Calculated properties

formula  space group  theory  incompressibility [GPa]  observed
triclinic OSe3Te  P1  r2SCAN+rVV10  15  -
monoclinic Cu2GeHgS2Te2  C2  r2SCAN+rVV10  65  -
orthorhombic CoGe2Pd  Pmc2_1  r²SCAN  138  -
monoclinic Ho5PbTe5  C2/m  r2SCAN+rVV10  54  -
Pt5ZnAs  P4/mmm  r2SCAN+rVV10  225  -
monoclinic Ca2Ge2Zn  C2/m  r²SCAN  56  -
DyCuSi  P63/mmc  r²SCAN  103  -
triclinic Ga15MoSe40  P1  r2SCAN+rVV10  19  -
tetragonal In5LaRu  P4/mmm  r²SCAN  74  -
trigonal N3NaTa2  P-3m1  r²SCAN  176  -
orthorhombic CoGeNa2O4  Pmn2_1  r2SCAN+U  80  -
orthorhombic Bi2Ga4O9  Pbam  PBEsol  94  bulk modulus = 102 GPa (synchrotron powder XRD in diamond anvil cell)